Computed values

ZrS3 in P21/m by PBE+D3 → highest Γ-point phonon frequency including LO-TO splitting 514 cm-1
LaPdBi in F-43m by rVV10 → K0 69 GPa
In4Se3 in Pnnm by r²SCAN → vL 2.93 km/s, S-wave velocity VS 1.68 km/s, Debye temperature (ΘD) 180 K [experiment: longitudinal speed of sound 3.15 km/s (polycrystal, ultrasonic measurement), transverse speed of sound 1.81 km/s (polycrystal, ultrasonic measurement), Debye temperature 198 K (from elastic constants, ultrasonic pulse-echo)]
FePS3 in C2/m by vdW-DF2 (remark: without LO-TO splitting) → maximum zone-center phonon frequency (no LO-TO splitting) 501 cm-1 [experiment: highest zone-centre phonon 580 cm⁻¹ (at room temperature, by Raman scattering, on a single crystal)]